Simulation summary

Within HSE06 hybrid DFT, tetragonal LiLaOTe [P4/nmm] is found to have a calculated Eg of 2.97 eV.
Within HSE06 hybrid DFT, orthorhombic potassium zinc selenide K2ZnSe2 [Ibam] is found to have a calculated Eg of 3.30 eV. In the lab, it shows a band gap of 3.4 eV (powder, diffuse reflectance).
orthorhombic cesium cadmium gold sulfide CsCdAuS2 [Cmme] was studied in HSE06 hybrid DFT, where its calculated Eg equals 3.08 eV. In experiments on CsCdAuS2 (phase not stated), the band gap is 3.0 eV.
orthorhombic thallium palladium bromide TlPdBr3 [Pmma] was studied in r2SCAN+rVV10, where its calculated Eg equals 0.58 eV.
cubic magnesium nickel boride Mg2Ni6B [Fm-3m] was studied in DFT (PBE), where its calculated Eg equals 0.00 eV.
CePtBi [F-43m] was studied in r2SCAN meta-GGA, where its calculated Eg equals 0.13 eV.
Within HSE06 hybrid DFT, CsMo3Te6 [P21/m] is found to have a calculated Eg of 0.00 eV.
Within r2SCAN meta-GGA, orthorhombic cerium osmium boride CeOs2B2 [Fddd] (no spin) is found to have a calculated Eg of 0.00 eV.
orthorhombic LiPO3 (lithium metaphosphate) [P2_12_12_1] was studied in HSE06 hybrid DFT, where its calculated Eg equals 7.67 eV.
orthorhombic rubidium copper vanadium selenide RbCu2VSe4 [Ama2] was studied in DFT (PBE), where its calculated Eg equals 0.87 eV.
orthorhombic Li2GeWO6 [Pnn2] was studied in r2SCAN meta-GGA, where its calculated Eg equals 3.03 eV.
Within r2SCAN meta-GGA, hexagonal Na3As (sodium arsenide) [P6_3cm] is found to have a calculated Eg of 0.66 eV.
Cu2PdF6 [P21/c] was studied in r2SCAN meta-GGA, where its calculated Eg equals 0.81 eV.
beta-silver tetraiodomercurate was studied in HSE06 hybrid DFT, where its calculated Eg equals 2.20 eV. As measured, Ag2HgI4 (I-4) has a band gap of 2.45 eV (nanostructure, diffuse reflectance).
Within r2SCAN meta-GGA, orthorhombic gadolinium chromium nickel boride GdCrNiB6 [Imm2] is found to have a calculated Eg of 0.00 eV.
Within r2SCAN meta-GGA, orthorhombic lanthanum gold zinc silicide La4Au3Zn4Si3 [Amm2] is found to have a calculated Eg of 0.00 eV.
orthorhombic silver palladium oxide Ag2PdO2 [Immm] was studied in HSE06 hybrid DFT, where its calculated Eg equals 0.99 eV.
monoclinic Rb2As2Te [P2_1] was studied in HSE06 hybrid DFT, where its calculated Eg equals 1.71 eV.
Within r2SCAN0, trigonal NaYF4 (sodium yttrium fluoride) [P3] is found to have a calculated Eg of 11.29 eV.
Within HSEsol, TlAl3Se5 [R3m] is found to have a calculated Eg of 2.23 eV.
tetragonal cesium scandium chloride Cs3ScCl6 [I4/m] was studied in HSE06 hybrid DFT, where its calculated Eg equals 5.67 eV.
Within HSE06 hybrid DFT, orthorhombic SrTa2O6 (strontium metatantalate) [Pbcn] is found to have a calculated Eg of 6.00 eV. In experiments on SrTa2O6 (phase not stated), the band gap is 4.4 eV (powder).
Within DFT (PBE), rhombohedral praseodymium indium telluride PrInTe2 [R-3m] (remark: 4f levels left out) is found to have a calculated Eg of 0.00 eV.
Within r2SCAN meta-GGA, Mn3GaN3 [Cm] is found to have a calculated Eg of 0.00 eV.
monoclinic lithium iron chromium oxide Li4FeCr3O8 [C2/m] was studied in r2SCAN+U, where its calculated Eg equals 2.22 eV.
Within r2SCAN meta-GGA, BeV2O6 [P-1] is found to have a calculated Eg of 3.05 eV.
Within r2SCAN+rVV10, Na3InCl6 [P63/mcm] is found to have a calculated Eg of 4.59 eV.
orthorhombic Rb4N5(N3)I2 [Pmm2] was studied in HSE06 hybrid DFT, where its calculated Eg equals 4.76 eV.
O'3-NaNiO2 [C2/m] was studied in HSE06 hybrid DFT, where its calculated Eg equals 2.09 eV.
Within HSEsol, trigonal magnesium aluminum selenide MgAl2Se4 [P3m1] is found to have a calculated Eg of 1.20 eV.
Within r2SCAN meta-GGA, hexagonal Sc3Ni2ZnAl3 intermetallic [P-6] is found to have a calculated Eg of 0.00 eV.
tetragonal Tl2AgSbSe4 [I-42m] was studied in HSE06 hybrid DFT, where its calculated Eg equals 1.02 eV.